{"formula": "TaWMo2S8", "sg": "No. 25", "case": "ε_[100] = +3.6%, uniaxial", "xc": "PBE+D3(BJ)", "maximum first-shell bond length around sulfur [Å]": 2.452, "average transverse strain [%]": -0.637}
{"formula": "CdSn3O4", "sg": "No. 99", "xc": "rev-vdW-DF2", "crystal density [g/cc]": 6.127, "avg. NN distance r_NN [Å]": 2.230, "length of lattice vector a [Å]": 3.920, "c lattice constant [Å]": 9.393, "average Cd-site bond length (4 nearest neighbors) [Å]": 2.206}
{"formula": "TaNbB2", "sg": "No. 38", "case": "ε_[100] = +3%, uniaxial", "xc": "GGA-PBEsol", "maximum first-shell bond length around tantalum [Å]": 2.535, "average transverse strain [%]": -0.652}
{"formula": "Al2TeSe", "sg": "No. 160", "xc": "PBE0", "calculated band gap [eV]": 2.1}
{"formula": "RbLiTa2O6", "sg": "No. 160", "xc": "SevenNet-l3i5 (machine-learned potential)", "lowest zone-centre optic mode frequency (negative when imaginary) [cm-1]": 62.99}
{"formula": "beta-Bi2Pd", "case": "-1.2% (001) biaxial strain", "xc": "PBE+D3(BJ)", "strain component in the direction normal to (001) [%]": 1.572}
{"formula": "AuCd2", "sg": "No. 225", "xc": "GGA-PBEsol", "average DOS within approximately ±0.2 eV of the Fermi level [states/eV per atom]": 0.392, "mean carrier speed at the Fermi energy [10⁵ m/s]": 11.29}
{"formula": "Re3MoO12", "sg": "No. 229", "xc": "revPBE", "remark": "doubtful", "average DOS within approximately ±0.4 eV of the Fermi level [states/eV per atom]": 0.190}
{"formula": "NaLiHg2Te2", "sg": "No. 164", "xc": "PET-OMat-S (machine-learned potential)", "lowest zone-centre optic mode frequency (negative when imaginary) [cm-1]": -82.59}
{"formula": "Zr2NbCN2", "sg": "No. 8", "case": "67% unlike-species pairs, Cm ordering", "xc": "GGA-PBEsol", "remark": "doubtful: the average over energy may be far from the value at the Fermi level itself, and can even change the other way", "average DOS within approximately ±0.4 eV of the Fermi level [states/eV per atom]": 0.477}
{"formula": "InAuSb2", "sg": "No. 160", "xc": "r²SCAN", "average DOS within approximately ±0.2 eV of the Fermi level [states/eV per atom]": 0.624, "mean carrier speed at the Fermi energy [10⁵ m/s]": 6.049}
{"formula": "SnGe", "sg": "No. 194", "xc": "RPBE", "remark": "doubtful: it relaxed to a cell whose proportions differ from the given one's by over 8%", "average DOS within approximately ±0.2 eV of the Fermi level [states/eV per atom]": 0.502, "mean carrier speed at the Fermi energy [10⁵ m/s]": 9.941}
{"formula": "Sb2InP3", "sg": "P-6m2", "case": "on the lattice of Sb2GaP3", "xc": "GGA-PBE", "calculated band gap [eV]": 0.0}
{"formula": "CdSb2", "sg": "No. 33", "xc": "PET-MAD-S 1.6 (machine-learned potential)", "shear modulus (VRH average) [GPa]": 15.67, "E_Hill [GPa]": 41.38, "Poisson's ratio (Hill)": 0.321, "longitudinal sound speed in the polycrystalline material [km s⁻¹]": 3.281, "transverse wave speed c_T in a polycrystalline solid [km s⁻¹]": 1.685, "elastic-constant Debye temperature T_D [K]": 170.6}
{"formula": "Th", "sg": "No. 225", "case": "initial structure: fcc", "xc": "SevenNet-l3i5 (machine-learned potential)", "volume [Å³ per atom]": 32, "experiment": "volume 32.86 Å³/atom (diffraction)"}
{"formula": "TaNbBi2", "sg": "No. 8", "xc": "r2SCAN+SOC", "formation energy from the elements [eV atom⁻¹]": 0.4}
{"formula": "Ca2HfZrO6", "sg": "No. 225", "xc": "GGA-PBEsol", "volume [Å³ per atom]": 14}
{"formula": "MoSeTe", "case": "atomically thin sheet", "xc": "HSE", "calculated band gap [eV]": 1.8}
{"formula": "Hf2Zr2NbN5", "sg": "No. 139", "xc": "rSCAN", "average DOS within approximately ±0.2 eV of the Fermi level [states/eV per atom]": 0.300}
{"formula": "CuAlTe2", "sg": "No. 156", "case": "at p = 2 GPa", "xc": "GGA-PBEsol", "ΔV/V_0 [%]": -3.307}
{"formula": "MoN", "sg": "No. 194", "case": "-0.8% (0001) biaxial strain", "xc": "r²SCAN", "volume [Å³ per atom]": 10, "experiment": "unstrained MoN (P63mc): volume 10.01 Å³/atom (diffraction)"}
{"formula": "In2B3N5", "sg": "No. 42", "case": "at p = 1 GPa", "xc": "rev-vdW-DF2", "maximum first-shell bond length around indium [Å]": 2.062, "ΔV/V_0 [%]": -2.231}
{"formula": "HfTaSi4", "sg": "No. 38", "xc": "PET-OMAD-S (machine-learned potential)", "formation energy from the elements [eV atom⁻¹]": -0.5}
{"formula": "Cd2HfSnO6", "sg": "No. 83", "case": "cell parameters taken from Pb2HfSnO6", "xc": "GGA-PBEsol", "avg. NN distance r_NN [Å]": 2.175, "average Cd-site bond length (8 nearest neighbors) [Å]": 2.681}